Computed values

We ran DFT (LDA) on B4C [Cm] and found that its longitudinal speed of sound is 14.2 km/s, its transverse speed of sound is 8.81 km/s and its Debye temperature is 1504 K. In the lab, B4C (R-3m) shows a longitudinal speed of sound of 14040 m/s (ceramic, ultrasonic) and a transverse speed of sound of 8.87 km/s (ceramic, ultrasonic). In the lab, B4C (rhombohedral, R-3m) shows a Debye temperature of 1300 K.
We ran DFT-HSE06 on cubic Co3O4 and found that its isotropic shear modulus is 97.6 GPa, its isotropic Young's modulus is 257 GPa, its isotropic Poisson's ratio is 0.316, its elastic constant C11 is 326 GPa, its elastic constant C12 is 186 GPa and its elastic constant C13 is 186 GPa. Experiment gives it a shear modulus of 83.7 GPa (polycrystal, 295 K, resonant ultrasound spectroscopy), a Young's modulus of 219 GPa (polycrystal, 295 K, resonant ultrasound spectroscopy) and a Poisson's ratio of 0.308 (polycrystal, 295 K, resonant ultrasound spectroscopy).
When rutile-type IrO2 is calculated with revPBE, the spin moment of Ir is 0.00 μB.
We ran rev-vdW-DF2 on CsVO3 [Pbcm] and found that its volume is 19 Å³ per atom. Experimentally, it has a volume of 19.11 Å³/atom (diffraction).
When tetragonal CaWO4 is calculated with r²SCAN+D3, the longitudinal speed of sound is 4.75 km/s, the transverse speed of sound is 2.51 km/s and the Debye temperature is 354 K. Measurements on it find a longitudinal speed of sound of 4.697 km/s (tetragonal, 293 K, Hill average of single-crystal elastic constants), a transverse speed of sound of 2.472 km/s (tetragonal, 293 K, Hill average of single-crystal elastic constants) and a Debye temperature of 349.1 K (tetragonal, 293 K, from elastic constants, Hill average of measured adiabatic single-crystal elastic constants).
We ran PBEsol, at 300 K with vibrations, on the crystal relaxed again in that on Ti2GeC MAX phase [P63/mmc] and found that its volume is 13 Å³ per atom.
When cubic GdPdBi [F-43m] is calculated with vdW-DF3-opt2, the volume is 25 Å³ per atom.
When Ca3Cr2Si3O12 [Ia-3d] is calculated with B3LYP, the volume is 11 Å³ per atom. Experiment gives it a volume of 10.79 Å³/atom (diffraction).
We ran BLYP on orthorhombic CsTmCdTe3 [Cmcm] (remark: 4f levels left out) and found that its computed least direct gap is 1.60 eV. Measurements on it find a band gap of 2.01 eV (orthorhombic).
When C11b WSi2 is calculated with BEEF-vdW, the elastic constant C33 is 541 GPa, the elastic constant C44 is 204 GPa and the elastic constant C66 is 206 GPa. When it is measured, the C33 is 552.3 GPa, the C44 is 211.6 GPa and the C66 is 217.5 GPa.
We ran PBE0 on magnesite (MgCO3) [R-3c] and found that its lattice constant a is 4.633 Å and its lattice constant c is 15.055 Å. When it is measured, a = 4.633, c = 15.013 Å (magnesite, single crystal, X-ray diffraction).
We ran DFT-r2SCAN on Cd2SiO4 [Fddd] and found that its volume is 13 Å³ per atom.
We ran DFT-PBEsol on beta-AgI and found that its volume is 34 Å³ per atom. Experimentally, it has a volume of 34.03 Å³/atom (diffraction).
When layered perovskite Sr2RuO4 is calculated with rev-vdW-DF2, the energy of formation is -2.3 eV per atom.
When antifluorite K2Se [Fm-3m] is calculated with vdW-DF-cx, the lattice constant a is 7.655 Å. In experiments on K2Se (Fm-3m), a = 7.68 Å (fluorite, X-ray diffraction).
When monoclinic Ga2Se3 is calculated with PBE0, the volume is 25 Å³ per atom. Measurements on it find a volume of 24.56 Å³/atom (diffraction).